Computed values

crystal  symmetry  experiment  method  remark  ΔHf [eV per atom]
tetragonal HfTi3Nb2N6  P4/mmm  -  PET-OMat-S (machine-learned potential)  -  -1.49
Hf4Zr2SiGeO16  P-4m2  -  DFT-PBEsol  -  -3.13
19H-silicon carbide  -  SiC (3C, F-43m): formation enthalpy -62.7 kJ/mol (298 K)  PBE+D4  doubtful: it includes the strain energy of another functional's geometry  -0.33
hexagonal Sc2InGaO6  P-6m2  -  TPSS  -  -2.60
tetragonal PbCu2O2  I41/amd  -  SevenNet-l3i5 (machine-learned potential)  -  -0.64
hexagonal SiGeO4  P63mc  -  rSCAN  doubtful: it includes the strain energy of another functional's geometry  -2.32
orthorhombic Ti2SeS  Pmc21  -  MACE-MPA-0 (machine-learned potential)  -  -1.23
rhombohedral MgZnHf2O6  R3  -  DFT-PBEsol  doubtful: it includes the strain energy of another functional's geometry  -2.98
B11 TiCu  -  formation enthalpy -19.2 kJ/mol (powder, high-temperature calorimetry)  DFT-PBE  doubtful: it includes the strain energy of another functional's geometry  -0.13
orthorhombic tantala (Ta2O5)  Pmmn  Ta2O5 (β, orthorhombic): formation enthalpy -2047.3 kJ/mol  DFT (LDA)  -  -3.14
trigonal Ga3N2P  P3m1  -  DFT (r2SCAN)  doubtful: it includes the strain energy of another functional's geometry  -0.38
monoclinic SnSi3O8  C2  -  DFT-PBE  -  -2.35
monoclinic YAlGa2N4  Cm  -  PET-OMAD-S (machine-learned potential)  -  -0.81
InAlO3  P63/mmc  -  RPBE  doubtful: it includes the strain energy of another functional's geometry  -2.03
Ta3VS10  Amm2  -  SCAN  doubtful: it includes the strain energy of another functional's geometry  -0.72
trigonal AgPd2AuSn2  P3m1  -  DFT-PBEsol  -  -0.27
trigonal GaAl7N8  P3m1  -  DFT-PBEsol  -  -1.41
cubic CdCuAl4O8  F-43m  -  MACE-MPA-0 (machine-learned potential)  -  -2.49
orthorhombic Nd2CdCo4Ge4  Cmcm  -  DFT-PBE  -  -0.49
PtNiGe3  P3m1  -  SCAN  doubtful: it includes the strain energy of another functional's geometry  -0.21
Pt2PdNiSi4  Pm  -  DFT-PBEsol  -  -0.64
rhombohedral Li2BiNbO6  R-3  -  DFT-PBE  -  -1.86
trigonal Sc2InGaN4  P3m1  -  PET-OMAD-S (machine-learned potential)  -  -1.00
cubic Ta4FeTe4Se4  F-43m  -  MACE-MPA-0 (machine-learned potential)  not the ground state  -0.52
CsRbAgAsCl6  F-43m  -  DFT (r2SCAN)  -  -1.39
orthorhombic LiMnZrF7  Cmcm  -  PBE+U  -  -3.48
V2WMoS8  P-6m2  -  rev-vdW-DF2  -  -1.02
Ruddlesden–Popper bilayer strontium ruthenate  I4/mmm  -  DFT-PBEsol  -  -2.08
monoclinic Li2TaNbO6  C2/m  -  DFT-PBEsol  -  -2.68
monoclinic CdCoSeTe  Cm  -  DFT-PBEsol  -  -0.10
orthorhombic RhCo7  Fmmm  -  DFT-PBEsol  -  0.05
tetragonal tungsten trisulfide (WS3)  P-421m  -  SevenNet-l3i5 (machine-learned potential)  doubtful: it includes the strain energy of another functional's geometry  -0.17